DFT results

compound; space group; system; method; remark; result; lab value
Hf2Ta3Nb3C8; P1; neutral Hf-on-Nb antisite (site 1 of 3), 32-atom cell; r2SCAN meta-GGA; -; "average outward movement of the atoms coordinating the defect site 0.021 Å; largest host-atom relaxation distance 0.025 Å"; -
InMnNi2; Fm-3m; -; GGA-PBEsol; -; "density of states within about 0.4 eV of the Fermi energy 0.700 states/eV per atom; spin polarisation of the electronic states near the Fermi level -28.42 %; highest spin moment of any atom 3.578 Bohr magnetons"; ordered moment 3.7 μB (for Mn, 15 K, XMCD)
CuO2Zn; P3m1; F at the O position (site 2 of 6), on 1 of 18 sublattice sites; r2SCAN meta-GGA; -; "length of lattice vector a 3.207 Å; lattice parameter c 15.76 Å; avg. dopant–NN distance (4 neighbors) 2.201 Å; relative variation of the volume per atom 1.519 %"; -
Hg2PbSeTe2; Cm; -; GGA-PBEsol; -; reciprocal of the direction-averaged inverse hole effective mass 0.516 m0; -
L10 FeNi; P4/mmm; (110) face, 7.0 Å thick layer; GGA-PBEsol; -; net magnetization 1.7 μB/atom; -
HfO2; P42/nmc; (100) face, 5.3 Å thick layer; DFT-LDA; doubtful: it includes the strain energy of another functional's geometry; γ_surf 2.2 J m-2; -
Mo3Se8Ta; Cm; free-standing 2D crystal, layer count 1; vdW-DF-C09; -; work function Φ 5.5 eV; -
Pb2S2SeSn; Cm; -; SevenNet-0 (machine-learned potential); -; bulk modulus 42 GPa; -
N2ScY; C2; -; PET-OMat-S+D3(BJ) (machine-learned potential); -; "G_Hill 134.7 GPa; isotropic Young's modulus in the Voigt–Reuss–Hill (VRH) scheme 321.8 GPa"; -
Ta2Co; I4/mcm; (101) surface, 5.8 Å film; r2SCAN meta-GGA; -; work function Φ 4.2 eV; -
IrSi2Ta; Pmn21; (100) face, 8.3 Å thick layer; GGA-PBE; -; γ_surf 1.3 J m-2; -
MoTe4W; Pmmn; free-standing 2D crystal, layer count 1; HSE06@PBE; -; computed minimum vertical band gap 1.572 eV; -
C3NbV2; P-3m1; -; r2SCAN meta-GGA; -; computed bandgap energy 0.0 eV; -
B2 AlRu; -; (110) face, 12.6 Å thick layer; PW91; -; computed bandgap energy 0.0 eV; bulk AlRu (Pm-3m): band gap 0 eV (metallic, no gap)
SnGeO4; I41md; -; GGA-PBEsol; -; "length of lattice vector a 6.528 Å; lattice parameter c 6.106 Å; mass density 6.519 g/cm³; average nearest-neighbor distance ⟨d_NN⟩ 1.914 Å; mean interatomic distance between germanium and its 6 nearest neighbouring atoms 1.930 Å"; -
In2SSe; R3m; -; PET-MAD-S 1.6+D3(BJ) (machine-learned potential); -; bulk modulus 32 GPa; -
Ge3PbSi2Sn6; C2; -; WC; doubtful: it includes the strain energy of another functional's geometry; ΔH_mix relative to Sn2GeSi (P-4m2) and Sn2GePb (P-4m2) 4.941 meV atom⁻¹; -
rock salt SeSn; Fm-3m; -; GGA-PBEsol; -; bulk modulus 59 GPa; SeSn (Pnma): bulk modulus 31 GPa (isothermal)
C3GeSi4; P-43m; -; GGA-PBEsol; -; ΔE_f 0.3 eV per atom; -
BiSbSnTe4; R3m; free-standing 2D crystal, layer count 1; optB88-vdW; doubtful; electron affinity χ 4.6 eV; -
CN2NbTi2; Amm2; neutral vacant Ti site (site 1 of 4), 24 atoms per supercell, pure elements as reference; SevenNet-l3i5 (machine-learned potential); -; E_form 4.1 eV; -
rock-salt NaCl; Fm-3m; S substituting for Cl, 1 in 16; r2SCAN meta-GGA; -; "length of lattice vector a 5.599 Å; avg. dopant–NN distance (6 neighbors) 2.837 Å; relative variation of the volume per atom 0.726 %"; -
BaO3Ti; Pm; neutral vacant O site (next to 1 Ti), supercell of 30 atoms; GGA-PBEsol; -; largest host-atom relaxation distance 0.261 Å; -
La2N4O3Si3; P-421m; (100) face, 7.8 Å thick layer; r2SCAN meta-GGA; -; VBM depth below vacuum 4.0 eV; -
IrPtSi2; P21/m; -; GGA-PBEsol; -; density of states within about 0.2 eV of the Fermi energy 0.130 states/eV per atom; -
L12 Ni3Pd; -; (111) face, 4.2 Å thick layer; WC; -; work function Φ 5.1 eV; -
O3-NaO2Sc; -; (11-20) face, 9.4 Å thick layer; DFT-LDA; -; VBM depth below vacuum 4.9 eV; -
In2Te5; Cmc21; sheet, 2 layers; r²SCAN+D4; -; electron affinity χ 4.0 eV; -
HfZrGeSiO8; I-4; -; GGA-PBEsol; -; average electron effective mass 1.47 m0; -
PtS2; P-3m1; free-standing 2D crystal, layer count 1; optB88-vdW; -; electron affinity χ 4.9 eV; -
S2Ta; -; neutral vacant S site in a sheet, supercell of 36 atoms; GGA-PBEsol; -; "thickness d from the bottommost to the topmost atom 3.184 Å; average outward movement of the atoms coordinating the defect site 0.265 Å; largest host-atom relaxation distance 0.627 Å"; -
BaSi4Sr; P2/m; -; GGA-PBE; -; density of states within about 0.4 eV of the Fermi energy 0.289 states/eV per atom; -